Calculated properties

With PET-OMat-S+D3(BJ) (machine-learned potential), we obtain for ordered AlSe<sub>0.75</sub>S<sub>0.25</sub> (P3m1) a lowest optical phonon at the zone centre (negative if imaginary) of 10.63 cm⁻¹.
With TPSS, we obtain for Zr3TiO8 (I-42m) a calculated smallest direct gap of 3.570 eV.
Calculations on YPb2Ge2 (P-3m1) with GGA-PBE yield a resistivity times mean free path, ρλ (along c) of 21.75 10⁻¹⁶ Ω m².
Calculations on Cd3Hg2S2Te3 (Cm) (-1.5% biaxial strain in the (001) plane) with r²SCAN yield a calculated band gap of 0.22 eV.
Calculations on Fe<sub>2</sub>Co<sub>3</sub>Ni<sub>3</sub> (P4mm) with RPBE yield a density of states within about 0.2 eV of the Fermi level of 0.749 states/eV per atom, a spin polarisation near the Fermi level of -58.36 % and a largest spin moment on one atom of 2.686 μB.
Calculations on SrHfO<sub>3</sub> (Imma) (+3% biaxial strain parallel to (001)) with WC (remark: doubtful) yield a hole mass (harmonic mean over directions) of 2.086 m_e.
With PBEsol0, we obtain for HgTe (F-43m) a calculated smallest direct gap of 0.499 eV. Experiment gives HgTe (F-43m) a band gap of 0 eV (a semimetal, at an unstated temperature).
Calculations on Zr<sub>4</sub>O<sub>7</sub>Te (Pmm2) ([010] axis strained uniaxially by +2.4%) with GGA-PBEsol yield a longest distance from O to its first shell of neighbours of 2.243 Å and a mean transverse strain of -0.276 %.